Calculated properties

ordered Ga0.25Al0.75As (No. 38) (ε_biax = -2.4% in the (100) plane) was studied in HSE06@PBE, where its computed smallest direct gap equals 1.653 eV. Experimentally, unstrained Ga0.25Al0.75As (alloy, F-43m) has a smallest direct gap of 2.42 eV (300 K, Schottky barrier photoresponse). TiNiSi4 (Amm2) (at 4 GPa) was studied in DFT-PBE, where its volume equals 13.1 Å³ per atom. Within DFT (LDA), MoAg (No. 65) is found to have an enthalpy of formation of 0.44 eV atom⁻¹. Cu2O (Pn-3m) (+2.4% biaxial strain in the (001) plane, other dimensions held) was studied in DFT-PBEsol (remark: without LO-TO splitting), where its highest-frequency Γ mode without LO–TO splitting equals 611 cm⁻¹. Experiment gives unstrained Cu2O (cuprite, Pn-3m) a highest zone-centre phonon of 605 cm⁻¹ (single crystal, infrared reflectance with Kramers-Kronig transformation).